crystal, space group, system, theory, band gap in RPBE [eV], expt.
As3 Ni5 Sr1, Cmcm, compare: elements, RPBE, 0.00, "band gap = 0 eV (a metal, no gap)"